DFT-PBEsol gives Y₆ZnHg₃In₂ [I4mm] a mean atomic volume of 24.5 Å^3/atom.
PET-OMAD-S (machine-learned potential) predicts that Ca₂GaSi₃ [Pmm2] has a mean atomic volume of 20.3 Å^3/atom.
SevenNet-0 (machine-learned potential) gives CaLaZnNbO6 [P1] a mean atomic volume of 12.9 Å^3/atom.
optPBE-vdW predicts that MoZn₇ [Fm-3m] has a DOS near E_F (about ±0.2 eV) of 0.304 states/eV per atom.
PET-MAD-S 1.6 (machine-learned potential) gives Sc₃Sb [Pm-3n] a G_Hill of 32.38 GPa, a VRH Young's modulus of 83.27 GPa, a c11 of 127.6 GPa, a c12 of 33.40 GPa, a c44 of 25.10 GPa and a Hill-averaged Poisson ratio of 0.286.
DFT (LDA) predicts that Cu₂Al₃ [P-3m1] has a formation energy from the elements of -0.16 eV/atom.
DFT-PBEsol gives Ba₃Lu₄O₉ [R3] (uniaxially strained by +1.5% along [1-100], zero transverse strain) (remark: without LO-TO splitting) an ω_max(Γ) of 657 cm^-1.
PET-MAD-S 1.6 (machine-learned potential) gives Sr₂Ca₂Bi₂S [I4/mmm] (uniaxial strain ∥ [001]: -4.5%) a strain energy E_s of 20.08 meV atom⁻¹ and a σ (uniaxial, tension positive) of -4.329 GPa.
DFT (LDA) gives SnGe₂Si₂ [R3m] a DOS near E_F (about ±0.2 eV) of 0.034 states/eV per atom.
PET-MAD-S 1.6+D3(BJ) (machine-learned potential) predicts that metacinnabar (mercury(II) sulfide) (uniaxial strain ∥ [001]: -0.5%) has a mean atomic volume of 25.7 Å^3/atom. Experimentally, unstrained HgS (F-43m) has a volume of 25.05 Å³/atom (diffraction).
vdW-DF-C09 predicts that AsF₄ [P1] has a mean atomic volume of 12.5 Å^3/atom.
HSEsol predicts that Pt₃Cu₂ [R-3m] (at 16 GPa) has a calculated bandgap energy of 0.00 eV.